Calculated properties

Q: What does PET-OMat-S (machine-learned potential) give for Al4Ga3LiCa2 in P-4m2?
A: The volume per atom is 20 Å3/atom.

In the lab, Na3PS4 (P-421c) shows a volume of 21.44 Å³/atom (300 K, diffraction).
Q: What does HSE06 hybrid DFT give for Na3PS4 in Pmn2_1?
A: The volume per atom is 26 Å3/atom.

Q: What does DFT (PBEsol) give for Zn4HgTe5 in R3m (uniaxially strained by +2% along [0001])?
A: The volume per atom is 29 Å3/atom.

Q: What does MEAM (force field) give for Pd9Fe7 in I4/mmm (remark: not the ground state; doubtful: it relaxed to a cell whose proportions differ from the given one's by over 8%)?
A: The volume per atom is 14 Å3/atom.

Task: estimate the BEEF-vdW result for MoKCs2BrCl5 in I4mm.
Answer: volume per atom 35 Å3/atom

Task: estimate the CHGNet 0.3.0 (machine-learned potential) result for Cu3WTi4 in P4/mmm.
Answer: volume per atom 15 Å3/atom

Q: What does r2SCAN meta-GGA give for Pb7Nb10 in P-31m?
A: The volume per atom is 21 Å3/atom.

Task: estimate the r2SCAN meta-GGA result for Zn2Cu4SiGeO4Te4 in Amm2.
Answer: volume per atom 18 Å3/atom

Q: What does PET-OMat-S (machine-learned potential) give for NbHfCGe in P-3m1 ((11-20) biaxial strain, ε = -1.2%)?
A: The volume per atom is 15 Å3/atom.

Q: What does GFN1-xTB (tight binding) give for BiSe2 in C2/m?
A: The volume per atom is 24 Å3/atom.

Task: estimate the DFT (PBEsol) result for CuSr8N4 in R-3m.
Answer: volume per atom 27 Å3/atom

Q: What does MACE-MPA-0 (machine-learned potential) give for CuPtNiTi in Pmmm (at 6 GPa)?
A: The volume per atom is 13 Å3/atom.

Q: What does DFT (PBEsol) give for SnAgCu4 in C2/m?
A: The volume per atom is 14 Å3/atom.

Q: What does PET-OMat-S (machine-learned potential) give for HgCd2BeMg2Se6 in Pm?
A: The volume per atom is 27 Å3/atom.

Task: estimate the DFT (PBEsol) result for AsTe2 in P-3m1.
Answer: volume per atom 27 Å3/atom

Q: What does SevenNet-0 (machine-learned potential) give for Au2Mn in C2/m (remark: doubtful: it relaxed to a cell whose proportions differ from the given one's by over 8%)?
A: The volume per atom is 17 Å3/atom.